Calculated properties

crystal & symmetry & case & functional & remark & top zone-centre optical mode [1/cm] & experimental value \\
\hline
Sc2Ti2WAl3 & I-4m2 & - & PET-OMat-S (machine-learned potential) & without LO-TO splitting & 340 & - \\
orthorhombic CoRu₃Ni₃ & Imm2, no. 44 & - & PET-OMat-S (machine-learned potential) & without LO-TO splitting & 249 & - \\
Hg2Zn3S3Te2 & R3m & - & MACE-MPA-0 (machine-learned potential) & without LO-TO splitting & 272 & - \\
rhombohedral KNbO3 & R3m & +2% biaxial strain in the (10-10) plane & GGA-PBEsol & without LO-TO splitting & 599 & unstrained KNbO3 (R3m): highest zone-centre phonon = 600 cm⁻¹ (A1(TO) frequency) \\
rhombohedral SrAl₂SnO₆ & R32, no. 155 & - & rigid-ion Morse (force field) & without LO-TO splitting & 877 & - \\
WTa5Ti2 & P-4m2 & - & MACE-MPA-0 (machine-learned potential) & without LO-TO splitting & 204 & - \\
cubic lutetium polonide & Fm3̄m, no. 225 & - & GGA-PBEsol & without LO-TO splitting & 124 & - \\
tetragonal HfMn₂As₂ & I4/mmm, no. 139 & - & GGA-PBEsol & without LO-TO splitting & 372 & - \\
monoclinic PtNb₂S₄Se₂ & C2/m, no. 12 & - & rVV10 & without LO-TO splitting & 358 & - \\
trigonal Ge₄Sn₂S₃Te₃ & P3m1, no. 156 & - & PET-OMAD-S (machine-learned potential) & without LO-TO splitting & 224 & - \\
orthorhombic Co₂PtPdNi₄ & Pmm2, no. 25 & - & EAM (force field) & without LO-TO splitting & 290 & - \\
rhombohedral Ti₃Ru₄Zn & R3̄m, no. 166 & - & GGA-PBEsol & without LO-TO splitting & 288 & - \\